First-principles data

Formula & Symmetry & Case & measured & Functional & Remark & Result \\
\hline
Mo$_2$Te$_8$TiW & Pmm2 & uniaxial strain ε = -1.5% along [100] & - & rev-vdW-DF2 & - & longest distance from Ti to its first shell of neighbours 2.794 Å; mean transverse strain 0.532 % \\
C$_5$VZr$_4$ & R-3m & - & - & PET-MAD-S 1.6 (machine-learned potential) & - & formation energy -0.91 eV per atom \\
In2AlN3 & Cmc21 & +2% biaxial strain in the (001) plane & - & PBE+D3(BJ) & - & calculated smallest direct gap 0.486 eV \\
AgRu$_2$Ta & Fm-3m & at 10 GPa & - & LDA+SOC & - & density of states within about 0.2 eV of the Fermi level 1.221 states/eV per atom; mean Fermi velocity 3.205 10⁵ m/s \\
WC-type NbN & P-6m2 & -1.6% biaxial strain in the (0001) plane & - & PBE & - & density of states within about 0.2 eV of the Fermi level 0.102 states/eV per atom; energy relative to the unstrained cell 13.40 meV/atom; mean in-plane stress, positive in tension -12.38 GPa \\
CoPtNi & I4mm & - & - & EAM (force field) & without LO-TO splitting & highest zone-center phonon frequency 273 cm⁻¹ \\
Mg$_2$N$_4$SiSn & I-4 & - & - & HSE06@PBE & - & calculated band gap 3.22 eV \\
nickel tungstate (NiWO$_4$) & P2/c & uniaxial strain ε = -1.5% along [001] & unstrained NiWO4 (P2/c): volume 10.65 Å³/atom (diffraction) & PBEsol & - & volume 10.3 Å³ per atom \\